{"compound": "orthorhombic Ni10Zn3Si3", "space_group": "Amm2", "system": "under biaxial strain of +1.5% in the (010) plane", "method": "DFT (PBE)", "calculated band gap [eV]": 0.0}
{"compound": "rock-salt TiC", "space_group": "Fm-3m", "method": "SCAN", "volume [Å³ per atom]": 10, "experimental value": "volume 10.13 Å³/atom (diffraction)"}
{"compound": "Cs2SiTe4", "space_group": "P-1", "method": "DFT (PBE)", "volume [Å³ per atom]": 47}
{"compound": "tetragonal EuGaAl3", "space_group": "I-4m2", "system": "under biaxial strain of -1% in the (001) plane", "method": "SevenNet-l3i5 (machine-learned potential)", "energy relative to the unstrained cell [meV/atom]": 0.924, "mean in-plane stress, positive in tension [GPa]": -0.699}
{"compound": "tetragonal TiNb2N3", "space_group": "I4/mmm", "method": "MACE-MPA-0 (machine-learned potential)", "lowest optical phonon at the zone centre (negative if imaginary) [cm⁻¹]": 48.25}
{"compound": "CsCl-type TiRu", "method": "DFT (PBE)", "elastic constant C44 [GPa]": 87.24}
{"compound": "hexagonal AlB2As3", "space_group": "P-6m2", "system": "under an applied pressure of 1 GPa", "method": "revPBE+D3(BJ)", "calculated band gap [eV]": 0.0}
{"compound": "FeGa2Te4", "space_group": "P-42m", "method": "DFT (PBEsol)", "remark": "not the ground state", "density of states within about 0.2 eV of the Fermi level [states/eV per atom]": 0.452, "spin polarisation near the Fermi level [%]": -60.37, "largest spin moment on one atom [μB]": 2.991}
{"compound": "tetragonal VWO5", "space_group": "I4mm", "method": "DFT (r2SCAN)", "volume [Å³ per atom]": 17}
{"compound": "monoclinic Ta2VMn", "space_group": "P2/m", "method": "vdW-DF-cx", "density of states within about 0.2 eV of the Fermi level [states/eV per atom]": 0.948, "mean Fermi velocity [10⁵ m/s]": 3.876, "shear modulus (Hill average) [GPa]": 81.01, "Young's modulus (Hill average) [GPa]": 216.3, "Poisson's ratio (Hill average)": 0.335, "longitudinal speed of sound in a polycrystal [km/s]": 5.007}
{"compound": "alpha-tantalum hemicarbide", "system": "under biaxial strain of -2.4% in the (0001) plane", "method": "DFT (PBE)", "calculated band gap [eV]": 0.0, "experimental value": "unstrained Ta2C (P-3m1): band gap 0 eV (a metal, no gap)"}
{"compound": "AuCu3-type YIn3", "method": "optB88-vdW", "elastic constant C44 [GPa]": 24.89, "Poisson's ratio (Hill average)": 0.312, "longitudinal speed of sound in a polycrystal [km/s]": 3.490, "transverse speed of sound in a polycrystal [km/s]": 1.823, "elastic Debye temperature [K]": 207.0}
{"compound": "MnGeN2", "space_group": "P3m1", "method": "DFT (PBE)", "remark": "not the ground state", "mean Fermi velocity [10⁵ m/s]": 2.545, "largest spin moment on one atom [μB]": 2.382, "experimental value": "MnGeN2 (Pna21): ordered moment 3.5 μB (for Mn, 298 K)"}
{"compound": "B2NAs", "space_group": "R3m", "system": "on the lattice of B2NP", "method": "WC", "density of states within about 0.2 eV of the Fermi level [states/eV per atom]": 0.081}
{"compound": "trigonal YScAlN3", "space_group": "P3m1", "method": "PET-MAD-S 1.6 (machine-learned potential)", "remark": "without LO-TO splitting", "highest zone-center phonon frequency [cm⁻¹]": 705}
{"compound": "tetragonal SrCaFe2Bi4", "space_group": "P4mm", "method": "DFT (PBE)", "remark": "not the ground state", "spin polarisation near the Fermi level [%]": -43.94, "largest spin moment on one atom [μB]": 2.679}
{"compound": "monoclinic Ru2MoGe2Si4", "space_group": "Cm", "method": "PET-OMAD-S (machine-learned potential)", "bulk modulus [GPa]": 161}
{"compound": "NaFeH4", "space_group": "Cmmm", "method": "DFT (LDA)", "net magnetic moment [μB per atom]": 0.3}
{"compound": "orthorhombic Sc2InGaN4", "space_group": "Pmm2", "system": "+1% (001) biaxial strain, out-of-plane dimension fixed", "method": "DFT (PBE)", "mean distance to the nearest neighbour [Å]": 2.221, "shortest distance from Ga to its first shell of neighbours [Å]": 2.190, "longest distance from Ga to its first shell of neighbours [Å]": 2.300}
{"compound": "monoclinic NbWS4", "space_group": "Cm", "method": "PBE+D3(BJ)", "lattice constant a [Å]": 11.91, "lattice constant b [Å]": 3.231, "lattice constant c [Å]": 5.611, "density [g/cm³]": 6.307, "mean distance to the nearest neighbour [Å]": 2.417, "β of the conventional cell [°]": 99.05}
{"compound": "hexagonal YCo5", "space_group": "P6/mmm", "system": "under biaxial strain of -0.5% in the (0001) plane", "method": "vdW-DF-C09", "density of states within about 0.2 eV of the Fermi level [states/eV per atom]": 1.642, "spin polarisation near the Fermi level [%]": -68.62, "largest spin moment on one atom [μB]": 1.361, "experimental value": "unstrained YCo5 (P6/mmm): ordered moment 1.77 μB (for Co, polarized neutron diffraction)"}
{"compound": "orthorhombic HfTi3Si8", "space_group": "C222", "system": "under biaxial strain of +1% in the (001) plane", "method": "DFT (PBEsol)", "volume [Å³ per atom]": 15}
{"compound": "In2TeSe", "space_group": "R3m", "method": "DFT (LDA)", "formation energy [eV per atom]": -0.4}
{"compound": "HfMoNi", "space_group": "Imma", "method": "SevenNet-0 (machine-learned potential)", "shear modulus (Hill average) [GPa]": 39.45, "Young's modulus (Hill average) [GPa]": 110.1}
{"compound": "trigonal GaBP2", "space_group": "P3m1", "system": "under biaxial strain of -0.8% in the (0001) plane", "method": "PET-OMat-S (machine-learned potential)", "energy relative to the unstrained cell [meV/atom]": 1.458, "mean in-plane stress, positive in tension [GPa]": -1.850}
{"compound": "tetragonal RbSrBr2I", "space_group": "P4/mmm", "method": "PBE+D3(BJ)", "formation energy [eV per atom]": -2.1}
{"compound": "orthorhombic Rb2AgTaS4", "space_group": "Fddd", "method": "HSE06@PBE", "calculated band gap [eV]": 3.7}
{"compound": "orthorhombic P2Te3", "space_group": "Pnma", "system": "under biaxial strain of -3% in the (100) plane", "method": "PET-OMAD-S+D3(BJ) (machine-learned potential)", "volume [Å³ per atom]": 23}
{"compound": "orthorhombic La3NbO7", "space_group": "Cmcm", "method": "hybrid DFT (HSE06)", "calculated band gap [eV]": 4.2, "experimental value": "La3NbO7 (phase not stated): band gap 3.9 eV (powder)"}
{"compound": "tetragonal CsLiCdF4", "space_group": "P4/mmm", "method": "DFT (r2SCAN)", "density [g/cm³]": 3.956, "mean distance to the nearest neighbour [Å]": 2.342, "lattice constant a [Å]": 4.327, "lattice constant c [Å]": 7.358, "mean distance from the Cd site to its 6 nearest neighbours [Å]": 2.163}
{"compound": "trigonal ScIn2GaN4", "space_group": "P3m1", "method": "DFT (PBE)", "remark": "doubtful", "mean electronic relative permittivity": 7.681, "long-wavelength refractive index (mean over directions)": 2.771}
{"compound": "trigonal Al4Se3S", "space_group": "P3m1", "method": "PBE+D3(BJ)", "lattice constant a [Å]": 3.684, "lattice constant c [Å]": 16.12, "density [g/cm³]": 3.303, "mean distance to the nearest neighbour [Å]": 2.418, "shortest distance from Al to its first shell of neighbours [Å]": 2.351, "longest distance from Al to its first shell of neighbours [Å]": 2.566}